Calculated properties

According to r²SCAN, orthorhombic NbTi3Si2 in Fmm2 has a formation energy of -0.72 eV/atom.

At the vdW-DF3-opt1 level, triclinic Hg2Cd3ZnS6 in P1 (remark: doubtful: it includes the strain energy of another functional's geometry) shows a formation energy of -0.57 eV/atom.

At the LDA level, half-Heusler BiNiZr (remark: doubtful: it includes the strain energy of another functional's geometry) shows a formation energy of -0.40 eV/atom.

At the PET-OMat-S (machine-learned potential) level, tetragonal Ni3PdFe5Mn in P4mm shows a formation energy of -0.01 eV/atom.

At the vdW-DF3-opt2 level, tetragonal Ga4PtIr3 in P4/mmm (remark: doubtful: it includes the strain energy of another functional's geometry) shows a formation energy of -0.40 eV/atom.

According to r²SCAN, cubic Bi3Hg4Ba4K4Sb in P-43m has a formation energy of -0.78 eV/atom.

At the r²SCAN level, rhombohedral ZrYPSe in R3m shows a formation energy of -1.74 eV/atom.

At the PET-OMat-S (machine-learned potential) level, monoclinic CuIr in C2/m shows a formation energy of 0.15 eV/atom.

According to AM05, NiAu4Cu5 in P4/mmm (remark: doubtful: it includes the strain energy of another functional's geometry) has a formation energy of 0.00 eV/atom.

At the GGA-PBEsol level, orthorhombic K2TeI3Br in Fmm2 shows a formation energy of -1.09 eV/atom.

According to PET-MAD-S 1.6 (machine-learned potential), tetragonal SnCs2Cl2At2 in I4/mmm has a formation energy of -1.55 eV/atom.

According to GGA-PBEsol, tetragonal InTlAg2S4 in I-4 has a formation energy of -0.29 eV/atom.

According to LDA, trigonal CoRaO6At in P312 (remark: doubtful: it includes the strain energy of another functional's geometry) has a formation energy of -1.51 eV/atom.

At the PET-OMat-S (machine-learned potential) level, monoclinic ZnCu2SiSSe3 in Cm shows a formation energy of -0.43 eV/atom.

According to r²SCAN+SOC, orthorhombic GaTi2Ge3 in Amm2 (remark: doubtful: it includes the strain energy of another functional's geometry) has a formation energy of -0.46 eV/atom.

At the HSE06 level, CoAg in P3m1 (remark: doubtful: it includes the strain energy of another functional's geometry) shows a formation energy of 0.11 eV/atom.

At the HSE06 level, orthorhombic NiY2P in Amm2 (remark: doubtful: it includes the strain energy of another functional's geometry) shows a formation energy of -1.10 eV/atom.

At the TM level, tetragonal Al5Ni2RhRu2 in P4mm (remark: doubtful: it includes the strain energy of another functional's geometry) shows a formation energy of -0.74 eV/atom.

As measured, Ga2S3 (Cc) has a formation enthalpy of -516.3 kJ/mol (298 K). According to LDA, tetragonal Ga2S3 in I41md (remark: doubtful: it includes the strain energy of another functional's geometry) has a formation energy of -0.75 eV/atom.

According to BLYP, Ni8CuAu in C2/m (remark: doubtful: it includes the strain energy of another functional's geometry) has a formation energy of 0.10 eV/atom.

At the HSE06 level, monoclinic WMg4Te3O16 in C2 shows a formation energy of -1.88 eV/atom.

At the MACE-MPA-0+D3(BJ) (machine-learned potential) level, trigonal Ru2SrO6 in P-31m shows a formation energy of -1.60 eV/atom.

According to WC, monoclinic ordered FeSi1.25Ge0.75 in C2 (remark: doubtful: it includes the strain energy of another functional's geometry) has a formation energy of -0.16 eV/atom.

According to HSE06, Hf2WTiTe8 in C2/m (remark: doubtful: it includes the strain energy of another functional's geometry) has a formation energy of -0.62 eV/atom.

At the GGA-PBEsol level, orthorhombic ordered CaMgSi0.5Ge0.5 in Imma shows a formation energy of -0.50 eV/atom.

At the GGA-PBEsol level, monoclinic ordered Ag2Si0.5Ge0.5Te3 in Cm shows a formation energy of -0.02 eV/atom.

Experimentally, Cu2GeS3 (Cc) has a formation enthalpy of -213.7 kJ/mol (298 K, EMF with Cu4RbCl3I2 solid electrolyte). According to PET-MAD-S 1.6 (machine-learned potential), orthorhombic Cu2GeS3 in Fdd2 has a formation energy of -0.43 eV/atom.

At the optPBE-vdW level, ZrTi2Co6P6 in Fmmm (remark: doubtful: it includes the strain energy of another functional's geometry) shows a formation energy of -0.75 eV/atom.

At the LDA level, monoclinic CoCaBaN2 in C2/m (remark: doubtful: it includes the strain energy of another functional's geometry) shows a formation energy of -1.01 eV/atom.

At the MACE-MPA-0+D3(BJ) (machine-learned potential) level, YBiO2I2 in P4mm shows a formation energy of -2.16 eV/atom.

At the GGA-PBEsol level, monoclinic ordered Cs0.5Rb1.5LiSb in Pm shows a formation energy of -0.46 eV/atom.

According to HSE06, tetragonal Au2RhSc in I-4m2 (remark: doubtful: it includes the strain energy of another functional's geometry) has a formation energy of -0.72 eV/atom.